Simulation summary

PET-OMat-S (machine-learned potential) predicts that MoTiN2 (P63/mmc, No. 194) has a single-crystal elastic constant C44 of 214.9 GPa, a polycrystalline Poisson's ratio ν (Hill average) of 0.226, a longitudinal sound velocity v_l (polycrystalline) of 8.924 km s⁻¹, a speed of sound (shear waves, polycrystal) of 5.310 km s⁻¹ and a Debye temperature (elastic) of 816.5 K.

r²SCAN predicts that VSi3 (I4/mmm, No. 139) has a formation energy from the elements of 0.19 eV/atom.

r²SCAN predicts that VTiC2 (P4/mmm, No. 123) has a mean atomic volume of 9.5 Å³ per atom.

PBEsol gives rock-salt CaSe (under uniaxial strain of +2.25% in the [001] direction, other dimensions fixed) a mean distance to the closest neighbouring atom of 2.934 angstrom, a shortest Ca–neighbor distance in the first coordination shell of 2.934 angstrom and a largest Ca–ligand distance in the first coordination shell of 3.000 angstrom.

PBEsol gives defect chalcopyrite Ga2ZnS4 a lattice parameter a of 5.255 angstrom, a cell parameter along the c axis of 10.32 angstrom and a crystallographic density D_x of 3.880 g cm⁻³. Experimentally, it has a = 5.274, c = 10.44 Å (thiogallate) and a density of 3.8 g/cm³ (defect chalcopyrite, structure assignment uncertain).

LDA gives GaB3As4 (P-43m, No. 215) a formation energy from the elements of 0.08 eV/atom.

PBEsol gives Al5TaNbTi (P4/mmm, No. 123) (remark: doubtful) an electronic density of states near the Fermi level (within about 0.2 eV) of 0.354 states/eV per atom.

HSE06 predicts that zinc-blende AlAs (F-43m) (-3.6% uniaxial strain along [110], other dimensions held) has a computed bandgap energy of 1.81 eV. In experiments on unstrained AlAs (F-43m), the band gap is 2.16 eV.